Simulation summary

formula, space group, case, functional, remark, result, expt.
trigonal SSe3TaW, No. 164, "neutral Cu interstitial, 36-atom cell, from the pure elements", MS-PBEl, doubtful: it includes the strain energy of another functional's geometry, formation energy E_f 1.00 eV, -
tetragonal Ge2NSc2Y2, No. 139, -, PET-OMAD-S (machine-learned potential), -, G_VRH 61.97 GPa; aggregate Young's modulus Y (VRH) 151.8 GPa; single-crystal elastic constant C11 203.1 GPa; single-crystal elastic constant C12 49.16 GPa; single-crystal elastic constant C13 37.97 GPa; single-crystal elastic constant C33 174.4 GPa, -
rhombohedral Se2Sn, No. 166, "atomically thin sheet, 2 layers", HSE06+D3, -, E_vac − E_CBM 5.19 eV, Se2Sn (P-3m1): electron affinity = 5.18 eV (n-type)
tetragonal B4Ir4La(0 0 1) surface, No. 86, 4.0 Å film, rev-vdW-DF2, doubtful: it includes the strain energy of another functional's geometry, specific surface energy 2.25 J m⁻², -
orthorhombic Al2AsIn8PSb8, No. 21, -, HSE, -, enthalpy of mixing ΔH_mix from the I-4m2 end members In4AlPSb4 and In4AlAsSb4 -0.357 meV/atom, -
hexagonal ordered Ba0.5Sr0.5Au2(11-20) surface, No. 191, 9.5 Å film, PBEsol+D3(BJ), doubtful: it includes the strain energy of another functional's geometry, specific surface energy 1.25 J m⁻², -
trigonal RhRu(0001) surface, No. 164, 17.1 Å film, r²SCAN, -, specific surface energy 2.04 J m⁻², -
monoclinic Rh3Ru3Ta2, No. 6, -, r²SCAN, -, formation enthalpy -0.41 eV per atom, -
TiRh3, Pm-3m, "Sc substituting for Ti, 1 in 8", r2SCAN+SOC, -, substitution energy 0.18 eV, -
monoclinic As4B5Ga3N4, No. 8, "neutral As-on-Ga antisite (next to 2 N), 32-atom cell", GGA-PBEsol, -, density of states within about 0.4 eV of the Fermi energy 0.116 states/eV per atom, -
orthorhombic Cu2O3Sr, No. 65, "substitutional Li on the Cu site, 1 in 12", r²SCAN, -, density of states within about 0.4 eV of the Fermi energy 0.288 states/eV per atom, -
SrNbIr2Al, I-4m2, -, LDA, -, density of states within about 0.4 eV of the Fermi energy 0.810 states/eV per atom, -
Al2GaP3, C2/m, -, HSE, -, density of states within about 0.4 eV of the Fermi energy 0.321 states/eV per atom, -
monoclinic CdS2Te2Zn3, No. 8, "substitutional Cu on the Zn site (site 6 of 6), 1 in 12", r²SCAN, -, calculated max. energy gap near EF 0.697 eV; calculated highest occupied to lowest unoccupied eigenvalue gap 0.000 eV, -
Ti2Rh, I4/mmm, "In substituting for Rh, 11.1% In", HSE, -, density of states within about 0.4 eV of the Fermi energy 0.405 states/eV per atom, -
monoclinic C6Hf2W3Zr, No. 12, "neutral Zr-on-Hf antisite, 24-atom cell, from the pure elements", GGA-PBEsol, -, formation energy E_f 0.09 eV, -
trigonal Pt3Se8Sn, No. 164, -, HSE06+D3(BJ), -, density of states within about 0.4 eV of the Fermi energy 0.116 states/eV per atom, -
tetragonal LiO2V, No. 141, -, GGA-PBEsol, -, density of states within about 0.4 eV of the Fermi energy 0.476 states/eV per atom; largest on-site spin moment 1.174 μB, -
cubic KO3U, No. 221, -, PBEsol+U, -, largest on-site spin moment 0.864 μB, "ordered moment = 0.2 μB (for U, roughly, at a low temperature, by neutron diffraction, on a powder)"
AlB2-type HfB2, P6/mmm, "Ta substituting for Hf, 1 in 8", GGA-PBEsol, -, density of states within about 0.4 eV of the Fermi energy 0.135 states/eV per atom, -
tetragonal BiLaO2Te(1 0 0) surface, No. 107, 6.1 Å film, HSE03, -, calculated direct band gap 0.565 eV, -
monoclinic AgGaSe3Zn(0 1 0) surface, No. 8, 4.0 Å film, HSE, -, mean NN distance 2.390 Å; slab thickness between the outermost nuclei 2.542 Å; shortest interatomic distance 2.329 Å, -
monoclinic HgTe3Zn2(0 1 0) surface, No. 9, 13.2 Å film, GGA-PBEsol, -, calculated direct band gap 1.093 eV, -
cubic Np4OS3, No. 221, -, GGA-PBEsol, -, density of states within about 0.4 eV of the Fermi energy 2.543 states/eV per atom; spin polarization P close to the Fermi level 75.31 %; G_VRH 64.88 GPa; aggregate Young's modulus Y (VRH) 163.9 GPa; frequency of the highest optical mode at Γ in the computed cell 344.0 cm^-1; largest on-site spin moment 3.192 μB, -
trigonal Ga3In3N8Sc2, No. 156, "substitutional Cd on the Ga site (site 1 of 3), 1 in 12", PET-MAD-S 1.6 (machine-learned potential), -, substitution energy 2.67 eV, -
tetragonal Te4Zr5(0 0 1) surface, No. 87, 3.8 Å film, r²SCAN, -, mean NN distance 2.836 Å; slab thickness between the outermost nuclei 3.188 Å; shortest interatomic distance 2.823 Å, -
GaBiO4, Cmmm, "(010) surface, 10.1 Å film", PBEsol+D3(BJ), doubtful: it includes the strain energy of another functional's geometry, specific surface energy 0.98 J m⁻², -
tetragonal AuCs2H5, No. 107, "substitutional Ba on the Cs site, 1 in 8", LAK, doubtful, net magnetic moment of the simulation cell (spin only) 0.416 μB; largest on-site spin moment 0.031 μB, -
trigonal BiCl6CoRb(11-20) surface, No. 149, 10.0 Å film, HISS, doubtful: it includes the strain energy of another functional's geometry, specific surface energy 0.15 J m⁻², -
orthorhombic NiV, No. 62, "substitutional Au on the Ni site (11-fold site), 1 in 16", HSE, -, density of states within about 0.4 eV of the Fermi energy 0.604 states/eV per atom, -
tetragonal BaCu2O2, No. 141, "substitutional Zr on the Cu site, 1 in 12", HSE, "doubtful: a hybrid seldom loses a moment, so this one has probably kept a false state from its start", calculated max. energy gap near EF 1.286 eV; calculated highest occupied to lowest unoccupied eigenvalue gap 0.000 eV; net magnetic moment of the simulation cell (spin only) 0.000 μB; largest on-site spin moment 0.093 μB, -
hexagonal AuCZr2, No. 194, "neutral Zr vacancy defect, 32-atom cell", r2SCAN+SOC, -, density of states within about 0.4 eV of the Fermi energy 0.645 states/eV per atom, -